Simulation summary

## AuCuSn2 (P-3m1)
PET-MAD-S 1.6 (machine-learned potential) results
remark: without LO-TO splitting
top optical phonon: 204 cm⁻¹

## cubic ZrN, at 16 GPa
DFT (PBEsol) results
volume: 11.2 Å³ per atom
experimental value: ZrN (Fm-3m) at ambient pressure: volume = 11.99 Å³/atom (diffraction)